{"compound": "Li8GeO6", "space_group": "R-3, #148", "measured": "Li8GeO6 (P63cm): volume = 9.37 Å³/atom (diffraction)", "method": "PET-OMat-S+D3(BJ) (machine-learned potential)", "volume [Å³/atom]": 7.9}
{"compound": "Au4GeSiSb4", "space_group": "Amm2", "method": "GGA-PBE", "volume [Å³/atom]": 24.6}
{"compound": "W2SSe3", "space_group": "P3m1, #156", "system": "+1% uniaxial strain parallel to [1-100]", "method": "GFN1-xTB (tight binding)", "volume [Å³/atom]": 18.5}
{"compound": "PbSn2C3", "space_group": "P3m1, #156", "method": "PBE+D3", "volume [Å³/atom]": 17.1}
{"compound": "Mo2Pt2Cu", "space_group": "I4mm, #107", "method": "SevenNet-0 (machine-learned potential)", "volume [Å³/atom]": 14.8}
{"compound": "Ga5AlN5P", "space_group": "Cm, #8", "system": "+0.5% uniaxial strain parallel to [010]", "method": "r²SCAN+rVV10", "volume [Å³/atom]": 12.5}
{"compound": "ErSmTi2Fe22", "space_group": "Cm, #8", "method": "GGA-PBE", "volume [Å³/atom]": 13.0}
{"compound": "Pb2SSe", "space_group": "P21/m, #11", "method": "MACE-MPA-0 (machine-learned potential)", "volume [Å³/atom]": 28.7}
{"compound": "B3NAsSb", "space_group": "P3m1, #156", "method": "GGA-PBE", "volume [Å³/atom]": 12.9}
{"compound": "In3Ga2Al2P7", "space_group": "R3m, #160", "method": "PET-OMat-S (machine-learned potential)", "volume [Å³/atom]": 23.2}
{"compound": "RbAu3PI", "space_group": "P3m1, #156", "method": "GGA-PBEsol", "volume [Å³/atom]": 31.0}
{"compound": "Ge2PbC3", "space_group": "P3m1, #156", "method": "LDA", "volume [Å³/atom]": 13.5}